DFT results

rev-vdW-DF2 gives neutral v_Se (site 2 of 4) in ordered W0.75Mo0.25Se2 (Pmm2) (simulation box of 24 atoms) a calculated width of the largest electronic gap close to EF of 0.574 eV and a calculated energy of the lowest unoccupied state relative to the highest occupied state of 0.574 eV. revPBE predicts that Al4 As5 Ga2 P1 (P3m1) has a calculated width of the largest electronic gap close to EF of 1.298 eV and a calculated energy of the lowest unoccupied state relative to the highest occupied state of 1.298 eV. PBEsol+D3(BJ) predicts that neutral v_Si (site 3 of 5) in ordered Si2.5Ge0.5N4 (Pm) (simulation box of 28 atoms) (remark: doubtful: the moment doesn't fit the electron count, so bands are partly filled on this k-mesh) has a calculated width of the largest electronic gap close to EF of 2.981 eV and a calculated energy of the lowest unoccupied state relative to the highest occupied state of 0.000 eV. MS2 gives 2H-CrSe2 (biaxially strained by +1% in the (0001) plane) a calculated width of the largest electronic gap close to EF of 0.471 eV and a calculated energy of the lowest unoccupied state relative to the highest occupied state of 0.471 eV. Experimentally, CrSe2 (1H (trigonal prismatic) monolayer, P63/mmc) has a band gap of 0.75 eV (monolayer, film, nanostructure, scanning tunneling spectroscopy). PBEsol+D3 gives zinc-blende GaP (F-43m) a calculated width of the largest electronic gap close to EF of 1.547 eV and a calculated energy of the lowest unoccupied state relative to the highest occupied state of 1.547 eV. In experiments on it, the band gap is 2.25 eV (zincblende, 300 K). rVV10 predicts that neutral v_Te (site 7 of 7) in Bi3 Ge1 Sb1 Te7 (P3m1) (simulation box of 36 atoms) has a calculated width of the largest electronic gap close to EF of 0.401 eV and a calculated energy of the lowest unoccupied state relative to the highest occupied state of 0.401 eV. HSE06@PBE gives the gallium aluminum nitride GaAl2N3 (Cm) a calculated width of the largest electronic gap close to EF of 4.683 eV and a calculated energy of the lowest unoccupied state relative to the highest occupied state of 4.683 eV. As measured, GaAl2N3 (alloy, P63mc) has a band gap of 4.87 eV (film, optical transmittance and reflectance). PBEsol predicts that neutral v_Ge in a sheet of Ge1 S1 (simulation box of 32 atoms) has a calculated width of the largest electronic gap close to EF of 1.405 eV and a calculated energy of the lowest unoccupied state relative to the highest occupied state of 0.288 eV. vdW-DF-cx gives a neutral As-on-Al antisite in Ga3AlAs4 (I-42m) (40-atom cell) a calculated width of the largest electronic gap close to EF of 0.325 eV and a calculated energy of the lowest unoccupied state relative to the highest occupied state of 0.286 eV. Experiment gives Ga0.75Al0.25As (alloy, F-43m) a band gap of 1.81 eV (film, 300 K, direct, reflectivity). PBEsol0 predicts that In_Ga in ordered Ga0.2Al0.8N (R3m) (sublattice concentration 1/4) has a calculated width of the largest electronic gap close to EF of 4.517 eV and a calculated energy of the lowest unoccupied state relative to the highest occupied state of 4.517 eV. PBEsol gives neutral v_O (next to 1 P) in As1 O8 P1 Sc2 (I-4m2) (simulation box of 48 atoms) a calculated width of the largest electronic gap close to EF of 2.652 eV and a calculated energy of the lowest unoccupied state relative to the highest occupied state of 2.652 eV. PBEsol gives a neutral Sc vacancy (site 1 of 3) in ScInN2 (Pmm2) (24-atom cell) (remark: doubtful: the moment doesn't fit the electron count, so bands are partly filled on this k-mesh) a calculated width of the largest electronic gap close to EF of 1.240 eV and a calculated energy of the lowest unoccupied state relative to the highest occupied state of 0.000 eV. PBE predicts that ordered Ge2.5Si0.5N4 (F-43m) has a calculated width of the largest electronic gap close to EF of 2.025 eV and a calculated energy of the lowest unoccupied state relative to the highest occupied state of 2.025 eV. PBEsol+D3(BJ) gives B1 Mg1 O3 Rb1 (P63/mmc) a calculated width of the largest electronic gap close to EF of 4.087 eV and a calculated energy of the lowest unoccupied state relative to the highest occupied state of 4.087 eV. r2SCAN predicts that Ta_W in tungsten oxide WO3 (P-421m) (doped with 12.5% tantalum) (remark: doubtful: the cells may differ in a second way, such as a distortion that only some of them made, so their differences needn't come from the stated change) has a calculated width of the largest electronic gap close to EF of 1.847 eV. As measured, undoped WO3 (P21/c) has a band gap of 2.7 eV (indirect). HSE06+D3(BJ)-ATM predicts that neutral v_Sc (site 1 of 2) in ordered ScZnIn0.5Ga0.5O4 (Cm) (simulation box of 28 atoms) has a calculated width of the largest electronic gap close to EF of 1.407 eV, a calculated energy of the lowest unoccupied state relative to the highest occupied state of 0.539 eV, a cell spin magnetic moment of 3 Bohr magnetons and a highest spin moment of any atom of 0.727 Bohr magnetons.